Simulation summary

* delta-TaNO, -1.5% equibiaxial strain in (001): HSE06 hybrid DFT calculated E_g^dir 3.199 eV; vs experiment: unstrained TaNO (C2/m): smallest direct gap = 2.59 eV (powder, optical)
* SrCa2P2 [P-3m1]: AM05 calculated E_g^dir 1.974 eV